Compound & Space group & System & measured & Theory & Remark & Result \\
\hline
AlInO$_3$ & P6$_3$/mmc, No. 194 & +2% biaxial strain in the (0001) plane & - & PBEsol & - & electron effective mass 0.26 m_e \\
defect chalcopyrite CdGa2Te4 & I-4 & +1% biaxial strain in the (100) plane & - & PW91 & - & electron effective mass 0.11 m_e \\
TaSbO$_5$ & Pm, No. 6 & -4.5% biaxial strain in the (001) plane, other dimensions held & - & PBEsol & - & mean distance to the closest neighbouring atom 1.906 Å; shortest Ta–X distance (X in the first shell) 1.901 Å; maximum first-shell Ta–neighbour separation r$_{max}$ 2.181 Å \\
ordered Ta$_{0.8}$Nb$_{0.2}$C & R$\bar{3}$m, No. 166 & -2% uniaxial strain along [0001] & - & PBE & - & mean transverse strain ε$_{trans}$ 0.555 % \\
ordered Hg$_{0.5}$Zn$_{0.5}$Se & P3m1, No. 156 & - & - & PBEsol & without LO-TO splitting & top zone-centre optical mode 207 1/cm \\
Ag$_3$VO$_4$ (silver orthovanadate) & P$\bar{1}$, No. 2 & +1% biaxial strain in the (001) plane & - & HSE06 & - & computed band gap 2.07 eV \\
VWSSe3 & P3m1 & - & - & PBE+D3(BJ) & - & a-axis lattice constant 3.247 Å; unit-cell edge length c 12.41 Å; crystallographic density D$_x$ 7.384 g cm⁻³; mean distance to the closest neighbouring atom 2.464 Å; shortest S–X distance (X in the first shell) 2.417 Å; maximum first-shell S–neighbour separation r$_{max}$ 2.417 Å \\
VInC$_2$ & R3m, No. 160 & - & - & PET-MAD-S 1.6 (machine-learned potential) & - & mean atomic volume 13.9 Å³ per atom \\
ordered CdSe$_{0.5}$Te$_{0.5}$ & P3m1, No. 156 & -1.5% biaxial strain in the (0001) plane & - & r2SCAN & - & E$_{strain}$ 3.824 meV atom⁻¹; mean in-plane normal stress in the tension-positive convention -1.156 GPa \\
GaTe & R3m & - & GaTe (C2/m): volume = 29.94 Å³/atom (diffraction) & LDA & - & mean atomic volume 29.2 Å³ per atom \\
TiWO5 & Pmc21 & - & - & PBE & - & a-axis lattice constant 3.493 Å; b-axis lattice constant 5.572 Å; unit-cell edge length c 11.92 Å; crystallographic density D$_x$ 4.461 g cm⁻³; mean distance to the closest neighbouring atom 1.818 Å; shortest W–X distance (X in the first shell) 1.751 Å \\
HfPtS4 & P2/m & +1.6% uniaxial strain along [001] & - & GW (G0W0 from PBE) & doubtful: the step to a band edge, which was taken from another method's bands, may not hold here & computed minimum direct band gap 1.497 eV \\
hcp silver & - & +1.5% biaxial strain in the (0001) plane & - & PBE & - & lowest zone-center optical phonon frequency (negative if imaginary) 68.37 1/cm \\
ZrLaC$_4$ & C2/m, No. 12 & - & - & PBEsol & - & enthalpy of formation -0.14 eV/atom \\
Hg4TeSe3 & P-43m & +3% biaxial strain in the (001) plane & - & PBE & - & mean atomic volume 33.0 Å³ per atom \\
MoSi4C5 & P3m1 & - & - & GFN1-xTB (tight binding) & without LO-TO splitting & top zone-centre optical mode 776 1/cm \\
SnZrSe$_3$Te & - & 2D slab & - & PBE+SOC & doubtful & vacuum work function 5.35 eV \\
ordered Fe$_2$As$_{0.5}$P$_{0.5}$ & P4mm, No. 99 & +2.4% biaxial strain in the (001) plane, other dimensions held & - & revPBE & - & net magnetic moment μ 0.00 μ_B/atom \\
La$_2$NCl$_3$ & Ibam, No. 72 & - & - & PBEsol & - & mean atomic volume 23.6 Å³ per atom \\
Ti$_2$CN & Pmmn, No. 59 & +0.8% uniaxial strain along [010] & - & PET-OMat-S (machine-learned potential) & - & mean atomic volume 10.0 Å³ per atom \\
hexagonal diamond tin & - & -3% biaxial strain in the (11-20) plane, other dimensions held & - & PET-OMat-S (machine-learned potential) & - & E$_{strain}$ 19.68 meV atom⁻¹; mean in-plane normal stress in the tension-positive convention -2.931 GPa \\
NbTa$_5$ & P2/m, No. 10 & -1.2% uniaxial strain along [001] & - & PBEsol & - & DOS at E$_F$ 1.273 states/eV per atom; E$_{strain}$ 1.641 meV atom⁻¹; uniaxial stress (tension positive) -2.373 GPa \\
GeBi$_3$SbTe$_7$ & P3m1, No. 156 & +2.4% uniaxial strain along [11-20] & - & LDA & doubtful: the gap is so narrow that the bands may be inverted & orientationally averaged effective hole mass (harmonic average) 0.054 m_e \\
TiHfSr$_2$O$_6$ & P4/mmm, No. 123 & at 12 GPa & - & PBEsol & - & mean atomic volume 12.1 Å³ per atom \\
GaInScN$_3$ & P3m1, No. 156 & - & - & PBE & - & computed minimum direct band gap 1.463 eV \\
cubic perovskite lead metastannate & Pm$\bar{3}$m, No. 221 & on the lattice of BaSnO3 & unstrained PbSnO3 (Fd-3m): band gap = 2.8 eV (powder, UV-vis diffuse reflectance) & WC & - & computed minimum direct band gap 1.310 eV \\
Cu$_2$Ir & I4/mmm, No. 139 & - & - & PBE & - & mean atomic volume 13.0 Å³ per atom \\
CoFe$_2$MnB$_2$ & Cm, No. 8 & +1.6% biaxial strain in the (001) plane & - & PBE & - & a-axis lattice constant 7.177 Å; b-axis lattice constant 4.246 Å; unit-cell edge length c 5.051 Å; crystallographic density D$_x$ 7.573 g cm⁻³; mean distance to the closest neighbouring atom 2.142 Å; shortest B–X distance (X in the first shell) 2.106 Å \\
GePb$_2$C$_2$ & R3m, No. 160 & at 6 GPa & - & rVV10 & - & a-axis lattice constant 3.766 Å; unit-cell edge length c 49.29 Å; crystallographic density D$_x$ 8.408 g cm⁻³; mean distance to the closest neighbouring atom 2.073 Å; shortest Ge–X distance (X in the first shell) 1.948 Å; maximum first-shell Ge–neighbour separation r$_{max}$ 2.412 Å \\
Na$_3$AsS$_3$ (sodium thioarsenite) & R3c, No. 161 & - & Na3AsS3 (P213): volume = 22.45 Å³/atom (diffraction) & vdW-DF-cx & - & mean atomic volume 22.2 Å³ per atom \\
VNbS4 & - & sheet, +1% biaxial strain in its plane & - & LDA & - & mean distance to the closest neighbouring atom 2.358 Å; out-of-plane distance between the outermost atoms 3.063 Å; shortest V–X distance (X in the first shell) 2.338 Å; maximum first-shell V–neighbour separation r$_{max}$ 2.355 Å \\
La4FeZnO8 & P1 & - & - & r2SCAN & - & net magnetic moment μ 0.29 μ_B/atom \\